Simulation summary

formula, space group, system, theory, result, observed
titanium niobium carbide TiNb3C4, "Cmmm, no. 65", (201) facet, LDA, work function 3.97 eV, -
rubidium copper tantalum selenide RbCu2TaSe4, "Ama2, no. 40", -, r²SCAN, density 5.45 g/cm³; energy above competing phases -10 meV/atom; cohesive energy 4.21 eV/atom, -
alpha-Pb3V2O8, "C2, no. 5", -, HSE06, calculated least direct gap 4.08 eV, -
strontium lanthanum nickel boride SrLaNi8B2, "P6/mmm, no. 191", "(11-22) facet, no spin", r²SCAN, surface energy 1.67 J/m2, -
sudburyite (PdSb), -, -, r²SCAN, calculated band gap 0.00 eV, "band gap 0 eV (B8_1, a metal, no gap)"
titanium cobalt germanide TiCo4Ge3, "P4/mmm, no. 123", (100) facet, r²SCAN, surface energy 1.24 J/m2, -
Cs8Cd7FeIn8F48, "Cm, no. 8", -, HSE06, calculated band gap 1.85 eV, -
μ-W6Fe7, -, -, r²SCAN, formation energy 0.13 eV/atom, -
CuSbTe(100), "C2/m, no. 12", -, the study of adsorption in HSE06+D4 (starting from r²SCAN+rVV10's structures), adsorption energy of H by HSE06+D4 0.63 eV; adsorption energy of Cl by HSE06+D4 -0.27 eV; adsorption energy of H less that of Cl by HSE06+D4 0.91 eV, -
Sc8As4S3, "C2/m, no. 12", -, r²SCAN, shear modulus 59 GPa; Young's modulus 144 GPa, -
FeSn4 intermetallic, "P4/mmm, no. 123", -, r²SCAN, largest atomic moment 2.73 μB; magnetisation 0.00 T; size of the spin polarisation at Fermi level 0.00 %; lead of parallel spins over the best other order -121 meV per magnetic atom, -
(CS2)(S12), R-3m, -, r²SCAN+rVV10, shear modulus 5 GPa; Young's modulus 14 GPa, -
La4Rh3, I-43d, -, r²SCAN+rVV10, density 8.07 g/cm³; energy above competing phases -11 meV/atom; cohesive energy 5.62 eV/atom; states at Fermi level 0.72 per eV per atom, -
cesium lanthanum cadmium telluride CsLaCdTe3, "Cmcm, no. 63", -, an optimally tuned hybrid (PBE-based), tuned share of exact exchange at short range 37.2 %; spread of the Wannier function that it's tuned on 3.34 Å², -
Mo9O26, P2/c, (010) surface, r²SCAN+U, adsorption energy of H on an anion -0.94 eV, -
lead gold oxide PbAu3O6, "C2/m, no. 12", -, r²SCAN, density 10.07 g/cm³; energy above competing phases 50 meV/atom; cohesive energy 3.41 eV/atom, -
SrGaSn intermetallic, "P6_3/mmc, no. 194", -, r²SCAN+rVV10, density 5.47 g/cm³; energy above competing phases -20 meV/atom; cohesive energy 3.47 eV/atom; states at Fermi level 0.16 per eV per atom, -
monoclinic Pt3Si(110), -, -, RPBE, adsorption energy of H by RPBE -0.42 eV; adsorption energy of OH by RPBE -0.08 eV; adsorption energy of H less that of OH by RPBE -0.33 eV, -
MoB3, R-3m, (10-11) surface, r²SCAN, work function 5.86 eV, -
SrZrTeO6, P312, -, HSE06, calculated band gap 4.54 eV, -
m-LaVO4, -, -, HSE06, calculated least direct gap 5.25 eV; calculated band gap with spin-orbit coupling 5.15 eV, "band gap 3.5 eV (monoclinic monazite, powder)"
LiIn(CO3)2, "R-3, no. 148", -, r²SCAN, shear modulus 44 GPa; Young's modulus 111 GPa, -
Bi4TeS5(30-1), "P2_1/m, no. 11", -, RPBE, adsorption energy of H by RPBE 0.51 eV, -
quadruple perovskite SrCu3Sn4O12, -, -, r²SCAN+U, largest atomic moment 0.70 μB; magnetisation 0.15 T; lead of parallel spins over the best other order 1 meV per magnetic atom, -